* ZrCl4 in P2/c: PBE+D3(BJ) cell volume per atom 27.6 Å3/atom [lab value: volume 27.82 Å³/atom (diffraction)]
* CuRbS₂ in Cmcm: PET-OMAD-S (machine-learned potential) formation enthalpy -0.56 eV atom⁻¹
* hexagonal trisodium bismuthide in P6₃/mmc: r2SCAN+D3(BJ) (remark: doubtful: it includes the strain energy of another functional's geometry) formation enthalpy -0.52 eV atom⁻¹ [lab value: formation enthalpy -180 kJ/mol, or -0.46 eV/atom (powder, experimental enthalpy quoted from thermochemical tables)]
* Al₂AsP in Pmmm, superlattice with a 3 + 3 repeat: DFT-PBE mean bond length at the As site for 6-fold coordination 2.641 Å
* Zr2Ta2C2PN in P4/mmm, 2 + 2 superlattice: DFT-PBEsol formation enthalpy -0.83 eV atom⁻¹
* WNb in Pm-3m, superlattice with a 1 + 1 repeat: PBE+SOC density of electronic states g(E) within roughly 0.4 eV on either side of the Fermi level 0.660 states/eV per atom
* Sn₂SiGeC₄ in P3m1, superlattice with a 1 + 1 repeat: DFT-PBE electron band mass 0.33 m0
* Al₂In₄PNSb₄ in P-4m2, superlattice with a 1 + 1 repeat: DFT (LDA) cell volume per atom 27.0 Å3/atom
* TiSiS₄ in Cmmm: PW91 (remark: doubtful: it includes the strain energy of another functional's geometry) formation enthalpy -0.84 eV atom⁻¹
* VAlSe₄ in P2/m: PBE+D3(BJ) mean bond length at the Se site for 3-fold coordination 2.504 Å
* Sn₃HfSe₄S₄ in R3m, superlattice with a 1 + 1 repeat: DFT-PBE (remark: doubtful: it includes the strain energy of another functional's geometry) formation enthalpy -0.58 eV atom⁻¹
* indium(II) sulfide, two-dimensional crystal, two monolayers in the same orientation, sulfur above sulfur: hybrid DFT (HSE06) E_vac − E_CBM 4.29 eV
* AlInN₂ in P3m1: GW (G₀W₀@PBE) calculated band gap 1.75 eV [lab value: Al0.5In0.5N (alloy, wurtzite, P63mc): optical gap 2.56 eV (film, sputtered on sapphire, degenerate n-type 10^20-10^21 cm-3, Burstein-Moss shifted)]
* bismuth triselenide, two-dimensional crystal, two monolayers in the same orientation, selenium above bismuth: PBE+D3(BJ) ionization energy 5.60 eV
* ZnCdTe₂ in I-42d: DFT-PBEsol cell volume per atom 30.9 Å3/atom
* LaAl₂SbO₆ in P4/mmm, superlattice with a 1 + 1 repeat: mBJ (remark: doubtful) electron band mass 0.77 m0